orthorhombic CdMnO3 (#62)
functional: DFT (PBE)
formation energy: -1.37 eV per atom

tetragonal ThMnCoSi2 (#139)
functional: r2SCAN meta-GGA
net magnetic moment: 0.16 μB per atom

ilmenite NaBiO3
functional: DD-r2SCANH with spin-orbit coupling
theoretical band gap: 3.59 eV
lab value: optical gap = 2.6 eV (at an unstated temperature)

monoclinic NaLiGd2O4 (#4)
functional: r2SCAN meta-GGA
largest atomic moment: 6.85 μB
magnetisation: 0.00 T
lead of parallel spins over the best other order: -6 meV per magnetic atom

AuAs (P212121)
functional: r2SCAN+rVV10
volume: 20.6 Å³ per atom

hexagonal LaCdSn (#194)
functional: r2SCAN meta-GGA
volume: 28.0 Å³ per atom

tetragonal CsCoF4 (#123)
functional: r2SCAN meta-GGA
largest atomic moment: 3.01 μB
magnetisation: 0.00 T
lead of parallel spins over the best other order: -163 meV per magnetic atom

rhombohedral LiMnFeF6 (#146)
functional: r2SCAN+U
density: 3.58 g/cm³
energy above competing phases: 37 meV/atom